[DFT (PBEsol)] BeZnHg₃Te₅ (Pm, No. 6): volume = 31 Å³ per atom
[WC] Sr₂RuCuZn₆ (C2/m, No. 12): volume = 20 Å³ per atom
[HSE06+D3(BJ)] Se (elemental selenium) (P2₁, No. 4): volume = 26 Å³ per atom [measured: Se (P21/c): volume 30.28 Å³/atom (diffraction)]
[AM05] Sr₄MgZn₃Ge₄ (Imm2, No. 44): volume = 25 Å³ per atom
[r2SCAN meta-GGA] UNi₄Sn (F4̄3m, No. 216) (remark: doubtful): volume = 14 Å³ per atom
[r2SCAN meta-GGA] Ti₂GaC MAX phase (P6₃/mmc, No. 194): volume = 14 Å³ per atom
[rVV10] C₂CdN₂Se₂ (P2₁/c, No. 14): volume = 21 Å³ per atom
[r2SCAN meta-GGA] RbMgInTe₂ (Cmme, No. 67): volume = 41 Å³ per atom
[WC] trigonal barium silicide, -3% uniaxial strain parallel to [11̄00]: volume = 25 Å³ per atom [measured: unstrained BaSi2 (P-3m1): volume 25.20 Å³/atom (diffraction)]
[r2SCAN meta-GGA] SrMnO₃ (strontium manganese trioxide) (R3̄c, No. 167) (remark: not the ground state): volume = 11 Å³ per atom [measured: SrMnO3 (P63/mmc): volume 11.64 Å³/atom (diffraction)]
[DFT (PBEsol)] NbMoNi2Co4 (Cmmm): volume = 11 Å³ per atom
[r2SCAN meta-GGA] CsCoC4O4 (I-4): volume = 18 Å³ per atom
[DFT (PBEsol)] Ca₂N₂Br (C2/c, No. 15), (010) plane strained biaxially by +1%: volume = 18 Å³ per atom
[rVV10] C₁₈H₁₂CuS₁₂ (P1̄, No. 2): volume = 13 Å³ per atom [measured: volume 12.90 Å³/atom (293 K, diffraction)]
[r2SCAN meta-GGA] LiBi₂NbO₆ (R3, No. 146), ordered, space group R3, 40% unlike pairs (remark: doubtful: a label or description may not fit the structure that was computed): volume = 14 Å³ per atom
[DFT (PBEsol)] Ba₂CaO₃ (P3̄m1, No. 164): volume = 18 Å³ per atom
[DFT (PBEsol)] Mg3CdF8 (Cmmm): volume = 12 Å³ per atom
[MACE-MPA-0 (machine-learned potential)] Sn3Ge5S8 (Cm), Cm order with 38% unlike pairs: volume = 23 Å³ per atom
[PET-OMat-S (machine-learned potential)] Fe₂Mn₃Pt (P3̄m1, No. 164), (0001) plane strained biaxially by -2.4%: volume = 12 Å³ per atom
[PBEsol+D3(BJ)] MgCuSTe (P4/mmm), at 1.5 GPa: volume = 18 Å³ per atom
[SevenNet-l3i5+D3(BJ) (machine-learned potential)] In₂Al₃P₅ (R3m, No. 160), (101̄0) plane strained biaxially by -1.5%: volume = 22 Å³ per atom
[rev-vdW-DF2] SPF₃ (Pnma, No. 62): volume = 19 Å³ per atom
[PET-OMat-S (machine-learned potential)] MoAu4 (C2/m), -1% biaxial strain in the (010) plane: volume = 17 Å³ per atom
[SOGGA11] ZnAl₂SnN₄ (Pm, No. 6): volume = 12 Å³ per atom